Simulation summary

V$_3$Mo$_5$ [P4/mmm], P = 4 GPa by DFT-r2SCAN -> lattice constant a 3.067 Å, lattice constant c 12.26 Å, density 9.111 g/cm³, mean distance to the nearest neighbour 2.649 Å, shortest distance from Mo to its first shell of neighbours 2.641 Å, longest distance from Mo to its first shell of neighbours 2.671 Å
monteponite (CdO), ε$_{biax}$ = +0.8% in the (001) plane by HISS (remark: without LO-TO splitting) -> highest zone-center phonon frequency 284 cm-1; vs lab value: unstrained CdO (rocksalt, Fm-3m): highest zone-centre phonon = 262 cm⁻¹ (infrared measurements)
SnPtS$_2$TeSe [C2/m], +1.2% axial strain in the [010] direction by N12-SX -> calculated smallest direct gap 1.220 eV
IrAsTe [Pmn2$_1$] by DFT-r2SCAN -> calculated band gap 0.19 eV
TiZnBi [I4/mmm], strained +1.8% in shear between [110] and [001] by r2SCAN+SOC -> density of states within about 0.2 eV of the Fermi level 0.582 states/eV per atom, energy relative to the unstrained cell 0.937 meV/atom, shear stress 0.820 GPa
ZnY$_2$ScC [P4/mmm] by DFT-HSE06 -> calculated band gap 0.00 eV
GaAl$_3$Sb$_3$As [Pmm2] by DFT-HSE06 -> volume 27.6 Å³/atom
BaMgZn2Ga2 [P-3m1] by DFT-HSE06 -> formation energy -0.31 eV/atom
MoCoRh5Ga [Pmmm] by DFT (LDA) (remark: doubtful: it includes the strain energy of another functional's geometry) -> energy of mixing from MoRh6Ga and MoCo6Ga in the P4/mmm structure 12.12 meV/atom
CoPtSe4 [P2/m] by DFT-PBEsol (remark: doubtful: it includes the strain energy of another functional's geometry) -> formation energy -0.34 eV/atom
monoclinic Ga$_2$O$_3$, ε$_{biax}$ = -2% in the (001) plane by B3PW91 -> calculated band gap 4.60 eV; vs lab value: unstrained Ga2O3 (β, C2/m): band gap = 4.7 eV (approximate)
Tl$_3$TeBr [C2/m] by DFT-PBEsol -> volume 34.6 Å³/atom
Al$_3$PAs$_2$ [P3m1] by DFT-PBEsol (remark: without LO-TO splitting) -> highest zone-center phonon frequency 427 cm-1
alpha-Li$_2$O, +1.5% axial strain in the [001] direction by PET-OMAD-S (machine-learned potential) -> energy relative to the unstrained cell 1.126 meV/atom, uniaxial stress, positive in tension 2.987 GPa
LuSH [P-6m2] by DFT-r2SCAN -> calculated smallest direct gap 2.417 eV
Hf$_2$N$_2$Se [Immm] by TASK (remark: doubtful) -> mean electron effective mass 0.46 m_e